Computed values

r2SCAN+D4 gives C3H6S4 (P1) a volume per atom of 14.0 Å^3/atom. r2SCAN+rVV10 gives GaSn2Cl5 (I4/mcm) an E_f of -1.09 eV atom⁻¹. r2SCAN+U gives Ac2Ni2O5 (Pmmm) a magnetization M of 0.22 μ_B/atom. r²SCAN predicts that B2 VRu (#221) has a ρ_calc of 9.38 g/cc, a decomposition energy (negative if stable) of 17 meV per atom, a cohesion energy of 5.80 eV atom⁻¹ and a DOS at the Fermi level of 0.97 per eV per atom. r2SCAN+rVV10 predicts that Cs₂PdBr₄ (#123) has a ρ_calc of 4.03 g/cc, a decomposition energy (negative if stable) of 21 meV per atom and a cohesion energy of 3.07 eV atom⁻¹. HSE06 gives CsCu₃CdF₁₂ (#166) an E_f of -1.85 eV atom⁻¹. r2SCAN+rVV10 gives CoMnSe₂ (#8) a maximum on-site magnetic moment of 4.15 μ_B, a saturation magnetisation μ_0M_s of 0.00 T and an energy of the lowest non-ferromagnetic order relative to the ferromagnetic state of -139 meV per magnetic atom. r²SCAN gives V2RhB2 (Cmmm) an E_f of -0.71 eV atom⁻¹. r²SCAN gives Sc2Pt3Zn (P21/m) an E_f of -1.04 eV atom⁻¹. r2SCAN+U predicts that Li₃NiMn₂F₁₂ (#109) has an E_f of -2.79 eV atom⁻¹. r2SCAN+D4 predicts that HS2O4Cl3 (P1) has a volume per atom of 18.1 Å^3/atom. r2SCAN+rVV10 gives Li3PS4 (Cmc21) a ρ_calc of 1.91 g/cc, a decomposition energy (negative if stable) of 35 meV per atom and a cohesion energy of 3.63 eV atom⁻¹. r²SCAN gives CsLiAu₂Te₂ (#66) a ρ_calc of 6.69 g/cc, a decomposition energy (negative if stable) of 12 meV per atom and a cohesion energy of 3.00 eV atom⁻¹. Measurements on ZrF4 (P42/m) find a volume of 12.04 Å³/atom (293 K, diffraction). r2SCAN+rVV10 predicts that ZrF₄ (#139) has a volume per atom of 13.2 Å^3/atom. r2SCAN+U+rVV10 predicts that vacancy-ordered double perovskite Cs₂WCl₆ has a degree of spin polarisation of a current flowing in the best direction of 0.0 %, a largest altermagnetic splitting between spin-up and spin-down bands of 0.00 eV and an average AM spin splitting of 0.000 eV. HSEsol gives Li₄GeSe₄ (#121) a magnetization M of 0.00 μ_B/atom. r²SCAN gives Rb₃Gd₂O₅ (#6) a magnetization M of 0.00 μ_B/atom. HSE06 predicts that Ba3Pd2O4Br2 (I4/mmm) has an E_f of -1.86 eV atom⁻¹. PBE predicts that Hf₃Ir₂Pt₁₃Sn₂ (#99) has a ρ_calc of 18.66 g/cc, a decomposition energy (negative if stable) of 29 meV per atom, a cohesion energy of 6.36 eV atom⁻¹ and a DOS at the Fermi level of 0.37 per eV per atom. PBE0 predicts that MnB₂O₄ (#4) has an E_g (PBE0) of 6.54 eV. r²SCAN predicts that LiMnN (#70) has a volume per atom of 10.0 Å^3/atom. r2SCAN+U predicts that Ca₄VO₅ (#166) has an E_f of -3.05 eV atom⁻¹. HSE06 gives SrMgGe2O6 (C2/c) a calculated E_gap of 5.23 eV. r²SCAN predicts that CaSc2ThO6 (P21/m) has a volume per atom of 12.8 Å^3/atom.